{"compound": "GaSeBr", "space_group": "No. 186", "method": "HSE06+D3", "V/N [Å^3/atom]": 27}
{"compound": "Pd3Sc2Te3", "space_group": "No. 44", "method": "r²SCAN+rVV10", "V/N [Å^3/atom]": 23}
{"compound": "FeB-type lanthanum monosilicide", "space_group": "No. 62", "method": "r²SCAN+rVV10", "V/N [Å^3/atom]": 26, "expt.": "volume 25.16 Å³/atom (diffraction)"}
{"compound": "Cs2LiIrI6", "space_group": "Fm-3m", "method": "r2SCAN", "V/N [Å^3/atom]": 38}
{"compound": "LiBaCl3", "space_group": "No. 167", "method": "r2SCAN", "V/N [Å^3/atom]": 24}
{"compound": "ReAg3P2", "space_group": "No. 187", "method": "PBEsol", "V/N [Å^3/atom]": 16}
{"compound": "Ga2GeP2", "space_group": "No. 44", "method": "r2SCAN", "V/N [Å^3/atom]": 21}
{"compound": "Ba5Nb8O18", "space_group": "No. 123", "method": "r2SCAN", "V/N [Å^3/atom]": 14}
{"compound": "Tl4CdBr6", "space_group": "Im-3m", "method": "r²SCAN+rVV10", "V/N [Å^3/atom]": 36}
{"compound": "Zr8MoTc", "space_group": "P4/m", "method": "r2SCAN", "V/N [Å^3/atom]": 21}
{"compound": "LiMg2Ni2Sb2", "space_group": "No. 160", "method": "r2SCAN", "V/N [Å^3/atom]": 18}
{"compound": "gallium antimonate", "space_group": "No. 113", "method": "HSE06", "V/N [Å^3/atom]": 11}
{"compound": "ordered SrBiI0.5Cl0.5", "space_group": "No. 129", "method": "rev-vdW-DF2", "V/N [Å^3/atom]": 34}
{"compound": "Na5CaO2", "space_group": "R-3m", "method": "r2SCAN", "V/N [Å^3/atom]": 24}
{"compound": "Mg2CuCd2P3", "space_group": "No. 44", "method": "r2SCAN", "V/N [Å^3/atom]": 20}
{"compound": "TiMoRe2", "space_group": "No. 225", "method": "PBE", "V/N [Å^3/atom]": 15}